Calculated properties

DFT-r2SCAN gives La3Mg3Co2 (C2/m) an average volume per atom of 25.5 Å3/atom. DFT-r2SCAN gives Sn1 Ti4 Zn1 (C2/m) an average volume per atom of 17.2 Å3/atom. DFT-r2SCAN predicts that Ir2 Nb3 Pt1 (P4/mmm) has an average volume per atom of 16.0 Å3/atom. DFT-r2SCAN predicts that Ag3 Ca1 Sn3 (R-3) has an average volume per atom of 23.6 Å3/atom. r2SCAN+U gives TiPO4 (C2/c) an average volume per atom of 12.3 Å3/atom. Experimentally, TiPO4 (Cmcm) has a volume of 11.09 Å³/atom (diffraction). DFT-r2SCAN predicts that Y7In3N2 (Cmmm) has an average volume per atom of 23.2 Å3/atom. DFT-r2SCAN gives Mo4 Ta1 W1 (Cmmm) an average volume per atom of 16.0 Å3/atom. r2SCAN+rVV10 predicts that Bi2 Cs1 In1 K2 (Ibam) has an average volume per atom of 44.6 Å3/atom. r2SCAN+rVV10 gives Br1 I7 Pu3 (P3m1) an average volume per atom of 43.0 Å3/atom. DFT-r2SCAN gives Cu1 Te2 Zr6 (P-62m) an average volume per atom of 21.5 Å3/atom. DFT-r2SCAN predicts that Ag4 Al2 La1 Mg1 (R-3m) has an average volume per atom of 20.0 Å3/atom. DFT-r2SCAN predicts that F6 Hg1 K1 Tl1 (P312) has an average volume per atom of 18.6 Å3/atom. r2SCAN+rVV10 gives Cl6 In1 Tl5 (C2/m) an average volume per atom of 32.1 Å3/atom. r2SCAN+rVV10 gives Cl2 Cu1 K1 (R-3m) an average volume per atom of 33.8 Å3/atom. DFT-r2SCAN gives La1 S3 Sb1 (Pnma) an average volume per atom of 23.8 Å3/atom. DFT-r2SCAN gives Au2 S2 Y7 (Imm2) an average volume per atom of 25.2 Å3/atom. DFT-r2SCAN predicts that Al4 Ca9 (I4/m) has an average volume per atom of 31.5 Å3/atom. r2SCAN+rVV10 gives Cl1 Te2 U1 (Cmcm) an average volume per atom of 29.4 Å3/atom. DFT-r2SCAN gives Ca3 Ga3 Ge2 Rh1 (P-62m) an average volume per atom of 20.0 Å3/atom. DFT-r2SCAN predicts that Al12 Ba2 Pt7 (P-6) has an average volume per atom of 17.8 Å3/atom. DFT-r2SCAN gives La3Cu2Au (P-3m1) an average volume per atom of 25.3 Å3/atom. DFT-r2SCAN predicts that Cu1 Pd3 Sb8 (R-3) has an average volume per atom of 23.0 Å3/atom. r2SCAN+rVV10 gives Ac2 Cs2 Np1 S6 (C2/m) an average volume per atom of 35.5 Å3/atom. DFT-r2SCAN gives In2 Ni9 Ta1 (P4/mmm) an average volume per atom of 12.4 Å3/atom. DFT-r2SCAN predicts that Ga2 In1 S6 Sn1 (C2/c) has an average volume per atom of 22.4 Å3/atom. DFT-r2SCAN predicts that As4 Sc3 Y1 (Cmmm) has an average volume per atom of 21.6 Å3/atom. DFT-r2SCAN gives Au3 Pd6 Pt2 (P-1) an average volume per atom of 15.7 Å3/atom. r2SCAN+rVV10 gives RbAm2Cl8 (C2/m) an average volume per atom of 25.6 Å3/atom. DFT-r2SCAN gives Pd1 Rh1 Ti2 (P4/mmm) an average volume per atom of 15.1 Å3/atom. DFT-r2SCAN gives La2Zn4GeSi3 (P-4m2) an average volume per atom of 19.1 Å3/atom. DFT-r2SCAN predicts that Ca2 P1 Pd6 (C2/m) has an average volume per atom of 17.4 Å3/atom. r2SCAN+rVV10 predicts that MnGaSe3 (Cmc21) has an average volume per atom of 22.8 Å3/atom.